PET-OMat-S (machine-learned potential) run on orthorhombic Mg6SiSnGe (Imm2), +1.6% biaxial strain parallel to (010) finished: average volume per atom = 23.7 Å³/atom
PET-MAD-S 1.6 (machine-learned potential) run on tetragonal InScN2 (P4/mmm) finished: average volume per atom = 12.0 Å³/atom
PET-OMAD-S (machine-learned potential) run on tetragonal W6PdZn (P4/mmm) finished: average volume per atom = 15.1 Å³/atom
r²SCAN run on monoclinic In3Cu5O4 (C2), -1% biaxial strain parallel to (001) finished: average volume per atom = 16.6 Å³/atom
r²SCAN run on monoclinic Al6N5Sb (Cm) finished: average volume per atom = 12.8 Å³/atom
GGA-PBEsol run on wurtzite GaP (P63mc) finished: average volume per atom = 20.1 Å³/atom; vs expt.: GaP (F-43m): volume 20.24 Å³/atom (diffraction)
GGA-PBEsol run on tetragonal WNbCN (P4/mmm) finished: average volume per atom = 10.4 Å³/atom
GGA-PBEsol run on monoclinic BaMoP2O8 (C2/m), +1% biaxial strain parallel to (001) finished: average volume per atom = 14.4 Å³/atom; vs expt.: unstrained BaMoP2O8 (C2/m): volume 14.06 Å³/atom (diffraction)